Calculated properties

| compound | symmetry | method | volume per atom [Å³ per atom] | experiment |
|---|---|---|---|---|
| gadolinium ferroborate | R32 | BLYP | 10.6 | volume = 9.87 Å³/atom (297 K, diffraction) |
| grossite monocalcium dialuminate | - | optB86b-vdW | 12.6 | volume = 12.42 Å³/atom (295 K, diffraction) |
| tetragonal germanium(IV) oxide | - | r2SCAN meta-GGA | 9.3 | volume = 9.26 Å³/atom (diffraction) |
| BaSn2S5 | Pccn | SCAN | 25.9 | volume = 25.21 Å³/atom (293 K, diffraction) |
| rutile-type manganous fluoride | - | r²SCAN+D4 | 12.9 | volume = 13.10 Å³/atom (diffraction) |
| NaInSe2 | R-3m | r²SCAN+rVV10 | 23.7 | volume = 23.79 Å³/atom (diffraction) |
| antifluorite rubidium(I) oxide | Fm-3m | revPBE | 28.8 | volume = 25.52 Å³/atom (diffraction) |
| TmPt2 | Fd-3m | B3LYP | 19.0 | volume = 17.97 Å³/atom (diffraction) |